Computed values

Task: estimate the Stillinger-Weber (force field) result for ordered Zn₀.₇₅Hg₀.₂₅Se (#8).
Answer: volume 24.0 Å³/atom

Task: estimate the DFT (r2SCAN) result for MgAs4O8 (P-1) (remark: doubtful: two programs disagree under PBEsol).
Answer: volume 14.5 Å³/atom

Q: What does DFT-PBEsol give for Zn₅Ag (#189)?
A: The volume is 14.3 Å³/atom.

Task: estimate the BLYP result for Sc2CuIn (P4/mmm).
Answer: volume 20.6 Å³/atom

Task: estimate the PET-OMAD-S (machine-learned potential) result for GaNaGeO₄ (#82).
Answer: volume 14.4 Å³/atom

Q: What does MACE-MPA-0 (machine-learned potential) give for In3GaP3As (Cm)?
A: The volume is 25.9 Å³/atom.

Task: estimate the DFT (r2SCAN) result for GaPt₅ (#65).
Answer: volume 15.1 Å³/atom

Q: What does r2SCAN+rVV10 give for molybdenum trioxide-II (#11)?
A: The volume is 12.3 Å³/atom.
Experimentally, MoO3 (Pnma) has a volume of 12.69 Å³/atom (diffraction).

Task: estimate the DFT-PBEsol result for MgAg₅Ca (#119).
Answer: volume 19.2 Å³/atom

Task: estimate the PBEsol+D3(BJ) result for ordered GaTe₀.₅S₀.₅ (#186) (+1.6% (0001) biaxial strain).
Answer: volume 25.3 Å³/atom

Task: estimate the vdW-DF-C09 result for full-Heusler AlCo₂Mn.
Answer: volume 11.3 Å³/atom

Task: estimate the DFT (r2SCAN) result for K₂TeBr₄I₂ (#87) (-1.5% (001) biaxial strain).
Answer: volume 36.7 Å³/atom

Task: estimate the DFT (LDA) result for Bi₂AsS (#166).
Answer: volume 24.9 Å³/atom

Task: estimate the DFT (r2SCAN) result for Mg3Hf4Zr2 (P-1) (at 3 GPa).
Answer: volume 22.1 Å³/atom

Q: What does DFT-PBEsol give for ZrSrSi₂O₇ (#5) (+1% (001) biaxial strain)?
A: The volume is 13.0 Å³/atom.
Experimentally, unstrained ZrSrSi2O7 (P21/c) has a volume of 13.28 Å³/atom (295 K, diffraction).

Task: estimate the HSE12s result for MgMnO2 (P4/mmm) (remark: not the ground state).
Answer: volume 10.1 Å³/atom